HSE06 run on Hf3Nb3Sn2 in R32, #155, 1 + 1 superlattice finished: calculated band-gap energy = 0.00 eV
HISS run on zircon-type GdAsO4 finished: electron band mass = 0.45 m0
PBEsol+DMFT run on Fe3Al in Pm-3n, #223 finished: largest paramagnetic-state d-shell local moment at long times = 1.384 μ_B, maximum instantaneous local moment of a d shell = 2.145 μ_B, quasiparticle mass enhancement = 3.243
HSEsol run on MgAl2Se4 in P-42m, #111 finished: calculated band-gap energy = 2.96 eV
PET-OMat-S+D3(BJ) (machine-learned potential) run on LiTlBr4 in C2/m, #12 finished: G_VRH = 7.94 GPa, Young's modulus (Voigt–Reuss–Hill average) = 20.60 GPa, highest zone-center phonon frequency of the computed cell = 269.6 cm⁻¹, Poisson's ratio from the Hill-averaged bulk and shear moduli = 0.298
SG4 run on CaRhSi in P4/nmm, #129 finished: N(E) within ~0.4 eV of EF = 0.501 states/eV per atom
MACE-MPA-0 (machine-learned potential) run on CsCl-type RhAl finished: atomic volume = 13.5 Å³/atom
HSE06 run on CuAgSc2S4 in P222_1, #17, 2 + 2 superlattice finished: formation energy from the elements = -1.30 eV per atom
PET-OMat-S (machine-learned potential) run on SrNiS3 in P6_3/mmc, #194 finished: elastic constant C11 = 72.67 GPa, elastic constant C12 = 46.96 GPa, elastic constant C13 = 30.05 GPa, elastic constant C33 = 87.33 GPa, elastic constant C44 = -20.76 GPa, highest zone-center phonon frequency of the computed cell = 338.8 cm⁻¹
TASK run on YLuAg2Te4 in P-3m1, 1 + 1 superlattice finished: electron band mass = 0.58 m0
LDA run on SrPbH2O2ClBr in P3m1, #156, 1 + 1 superlattice finished: calculated band-gap energy = 2.77 eV
HSE06 run on BaHOBr in P6_3mc, #186 finished: calculated band-gap energy = 5.83 eV
SevenNet-l3i5 (machine-learned potential) run on CeSeCl in P4/nmm, #129 finished: atomic volume = 24.6 Å³/atom
PET-OMAD-S (machine-learned potential) run on L12 TiPd3 in Pm-3m, #221 finished: atomic volume = 14.5 Å³/atom; vs lab value: volume 13.94 Å³/atom (diffraction)
WC run on Fe2PtPdSiGe in P4mm, #99, 1 + 1 superlattice finished: atomic volume = 13.3 Å³/atom
PBEsol run on Y2CdAg in Fm-3m finished: formation energy from the elements = -0.34 eV per atom
r²SCAN+D3(BJ) run on TaSeS in R-3m, #166, 4 + 4 superlattice finished: atomic volume = 20.9 Å³/atom
TM run on tetragonal Mo2B in I4/mcm, #140 (remark: doubtful: it includes the strain energy of another functional's geometry) finished: formation energy from the elements = -0.38 eV per atom; vs lab value: formation enthalpy -25.5 kcal/mol, or -0.369 eV/atom (298 K)
PBEsol run on Fe3Co3Ni2 in P2/m, #10, 1 + 1 superlattice finished: density = 8.962 g/cm^3, mean nearest-neighbour distance = 2.454 Å, a = 4.286 Å, lattice constant b = 2.471 Å, lattice parameter c = 8.207 Å, β angle of the conventional unit cell = 100.2 °
r2SCAN run on La2Au2AlInGa4 in Pmm2, #25, 1 + 1 superlattice finished: formation energy from the elements = -0.72 eV per atom
AM05 run on BaPt2CuAgAu in Cccm, #66, 1 + 1 superlattice finished: calculated band-gap energy = 0.00 eV
LDA run on Co3Ni in C2/m, #12 finished: N(E) within ~0.4 eV of EF = 1.280 states/eV per atom, spin polarisation near the Fermi level = -46.86 %, largest on-site spin moment = 1.597 μ_B
r2SCAN run on MnP-type PdSn finished: a = 6.095 Å, lattice constant b = 3.935 Å, lattice parameter c = 6.488 Å, density = 9.610 g/cm^3, mean nearest-neighbour distance = 2.663 Å, mean bond length at the Sn site for 6-fold coordination = 2.738 Å; vs lab value: a = 6.13 Å (oP8, on the paper's own axes)
LDA run on Ti2Ni3CuGa2 in P3m1 finished: N(E) within ~0.4 eV of EF = 0.600 states/eV per atom